LiGe2VO6 (P21/c): calculated and measured properties

Néel temperature: calculated: r2SCAN+U 19 K | experiment: 24.4 K (by nuclear magnetic resonance, on a single crystal)
Volume: calculated: r2SCAN+U 11.05 Å³/atom; r2SCAN meta-GGA 11.02 Å³/atom | experiment: 11.04 Å³/atom (diffraction)